Crystal & Symmetry & System & Method & Remark & Result & experiment \\
\hline
La2Pd6B & P-3m1 & - & r²SCAN & - & lattice parameter a 5.861 Å; unit-cell parameter c 5.364 Å & - \\
PbBrI & R-3m, #166 & Cl-on-I substitution, 1 out of 8 & r²SCAN+rVV10 & - & lattice parameter a 4.491 Å; unit-cell parameter c 39.22 Å; average nearest-neighbor distance at the 3-coordinate dopant site 2.915 Å; relative change in mean atomic volume -1.564 % & - \\
AlB2-type HfB2 & - & - & r²SCAN & - & lattice parameter a 3.133 Å; unit-cell parameter c 3.479 Å & a = 3.141, c = 3.47 Å (ZrB2 type, hexagonal, X-ray diffraction) \\
BaCu4P2 & R-3m, #166 & - & r²SCAN & - & lattice parameter a 4.059 Å; unit-cell parameter c 24.44 Å; density 6.479 g cm⁻³; ⟨dNN⟩ 2.475 Å; minimum interatomic distance 2.334 Å & - \\
Al2Ga3P5 & Imm2, #44 & - & HSE & - & lattice parameter a 3.870 Å; unit cell dimension b 19.34 Å; unit-cell parameter c 5.467 Å; density 3.393 g cm⁻³; ⟨dNN⟩ 2.367 Å; avg. distance from Al to its 4 NNs 2.368 Å & - \\
Au9CuIn2 & P4/mmm & - & r²SCAN & - & lattice parameter a 4.140 Å; unit-cell parameter c 12.34 Å & - \\
Sc2Ni6B & Fm-3m, #225 & - & r²SCAN & - & lattice parameter a 7.510 Å & - \\
Be2Ge2PAs3 & C2 & In substituting for Ge, 8.33% In & r²SCAN & - & lattice parameter a 12.01 Å; unit cell dimension b 5.362 Å; unit-cell parameter c 5.365 Å; average nearest-neighbor distance at the 4-coordinate dopant site 2.557 Å; relative change in mean atomic volume 0.918 % & - \\
gamma-Nb4N3 & I4/mmm, #139 & Na-on-Nb substitution (5-fold site), 1 out of 20 & r²SCAN & - & lattice parameter a 4.402 Å; unit-cell parameter c 8.610 Å; average nearest-neighbor distance at the 5-coordinate dopant site 2.266 Å; relative change in mean atomic volume 0.218 % & - \\
InGaAl2O6 & R-3 & Sn substituting for In, 1 in 4 & r²SCAN & - & lattice parameter a 5.098 Å; unit-cell parameter c 14.15 Å; average nearest-neighbor distance at the 6-coordinate dopant site 2.163 Å; relative change in mean atomic volume 1.149 % & - \\
YScCSe & P-3m1 & Si substituting for C (next to 6 Sc), 1 in 8 & r²SCAN & - & lattice parameter a 3.695 Å; unit-cell parameter c 12.84 Å; average nearest-neighbor distance at the 6-coordinate dopant site 2.604 Å; relative change in mean atomic volume 3.233 % & - \\
Fe3Co3Ni4 & P3m1 & Cu substituting for Ni (next to 3 Fe and 9 Ni), 6.25% Cu & GGA-PBEsol & - & lattice parameter a 2.462 Å; unit-cell parameter c 20.21 Å; average nearest-neighbor distance at the 12-coordinate dopant site 2.472 Å; relative change in mean atomic volume 0.209 % & - \\
SiO2 & I41/amd, #141 & N-on-O substitution (site 1 of 3), doped with 6.25% nitrogen & HSE & - & lattice parameter a 7.124 Å; unit-cell parameter c 17.84 Å; average nearest-neighbor distance at the 2-coordinate dopant site 1.695 Å; relative change in mean atomic volume 0.528 % & - \\
Ta3Nb3Pt2 & R32, #155 & - & r²SCAN & - & lattice parameter a 7.305 Å; unit-cell parameter c 8.968 Å; density 14.57 g cm⁻³; ⟨dNN⟩ 2.653 Å; avg. distance from Pt to its 12 NNs 2.890 Å & - \\
La2PtCu3 & Fmmm & Ag substituting for Pt, 1 in 6 & r²SCAN & - & lattice parameter a 7.777 Å; unit cell dimension b 8.701 Å; unit-cell parameter c 15.03 Å; average nearest-neighbor distance at the 3-coordinate dopant site 2.600 Å; relative change in mean atomic volume 0.563 % & - \\
LaTi3O7 & P21/m & - & r²SCAN & - & lattice parameter a 6.483 Å; unit cell dimension b 3.900 Å; unit-cell parameter c 10.36 Å & - \\
PbZrO3 & Amm2, #38 & - & HSE & - & lattice parameter a 4.131 Å; unit cell dimension b 5.879 Å; unit-cell parameter c 6.012 Å; density 7.879 g cm⁻³; ⟨dNN⟩ 2.094 Å; avg. distance from Pb to its 5 NNs 2.582 Å & a = 4.134, b = 5.89, c = 5.897 Å (diffraction, on the paper's own axes); PbZrO3 (Pbam): density = 8.3 g/cm³ \\
Mg3Cd2Zn3O8 & Pm, #6 & Al-on-Zn substitution (site 3 of 3), 1 out of 6 & r²SCAN & - & lattice parameter a 5.697 Å; unit cell dimension b 3.305 Å; unit-cell parameter c 10.82 Å; average nearest-neighbor distance at the 4-coordinate dopant site 1.809 Å; relative change in mean atomic volume -0.861 % & - \\
MnCr2TiSe6 & R3, #146 & Zn-on-Cr substitution (site 1 of 2), 1 out of 6 & r²SCAN & - & lattice parameter a 6.415 Å; unit-cell parameter c 17.50 Å; average nearest-neighbor distance at the 6-coordinate dopant site 2.685 Å; relative change in mean atomic volume 0.584 % & - \\
Sr2Au3Zn4Al & C222, #21 & Ag-on-Au substitution (5-fold site), 1 out of 9 & GGA-PBEsol & - & lattice parameter a 5.974 Å; unit cell dimension b 6.017 Å; unit-cell parameter c 11.34 Å; average nearest-neighbor distance at the 5-coordinate dopant site 2.618 Å; relative change in mean atomic volume 0.119 % & - \\
Y6RuIn2 & P31m, #157 & Sn-on-In substitution, 1 out of 6 & r²SCAN & - & lattice parameter a 8.515 Å; unit-cell parameter c 3.990 Å; average nearest-neighbor distance at the 9-coordinate dopant site 3.233 Å; relative change in mean atomic volume -0.069 % & - \\
TiPo & P63/mmc, #194 & Hf-on-Ti substitution, doped with 12.5% hafnium & GGA-PBEsol & - & lattice parameter a 3.726 Å; unit-cell parameter c 7.604 Å; average nearest-neighbor distance at the 6-coordinate dopant site 2.912 Å; relative change in mean atomic volume 1.329 % & - \\
GeAs2Te4 & R-3m & Fe substituting for Ge, 25% Fe & r²SCAN+rVV10 & - & lattice parameter a 4.073 Å; unit-cell parameter c 40.01 Å; average nearest-neighbor distance at the 6-coordinate dopant site 2.805 Å; relative change in mean atomic volume -1.258 % & - \\
SrAu2In & R-3m, #166 & - & r²SCAN & - & lattice parameter a 4.760 Å; unit-cell parameter c 15.52 Å & - \\
CaHgI2 & R-3m & - & HSE & - & lattice parameter a 4.519 Å; unit-cell parameter c 32.81 Å; density 4.245 g cm⁻³; ⟨dNN⟩ 3.490 Å; minimum interatomic distance 3.147 Å & - \\
Cs2PbSn2Te4 & C2/m & - & HSE & - & lattice parameter a 19.00 Å; unit cell dimension b 4.492 Å; unit-cell parameter c 9.695 Å; density 5.508 g cm⁻³; ⟨dNN⟩ 3.132 Å; interaxial angle β in the conventional cell 117.2 degrees & - \\
tetragonal AgInS2 & - & Se-on-Ag substitution, 1 out of 8 & r²SCAN & - & lattice parameter a 5.948 Å; unit-cell parameter c 11.23 Å; relative change in mean atomic volume 0.829 % & - \\
Yb5Ag3 & Fmmm & - & GGA-PBEsol & - & lattice parameter a 10.86 Å; unit cell dimension b 10.87 Å; unit-cell parameter c 14.18 Å & - \\
TiNb3Co8 & P3m1, #156 & Sn-on-Nb substitution (next to 12 Co and 4 Nb), 1 out of 9 & r²SCAN & doubtful & lattice parameter a 4.787 Å; unit-cell parameter c 7.795 Å; average nearest-neighbor distance at the 16-coordinate dopant site 2.854 Å; relative change in mean atomic volume 0.223 % & - \\
LaVO4 & P4/nbm & - & HSE & - & lattice parameter a 5.783 Å; unit-cell parameter c 4.774 Å; density 5.280 g cm⁻³; ⟨dNN⟩ 1.847 Å; minimum interatomic distance 1.711 Å & - \\
diamond-cubic Ge & - & substitutional Rh impurity, 1 out of 32 & r²SCAN & - & lattice parameter a 5.667 Å; average nearest-neighbor distance at the 4-coordinate dopant site 2.377 Å; relative change in mean atomic volume -0.406 % & - \\
Ga5AlAs2Sb4 & Cm, #8 & - & r²SCAN & - & lattice parameter a 15.71 Å; unit cell dimension b 4.220 Å; unit-cell parameter c 10.09 Å & - \\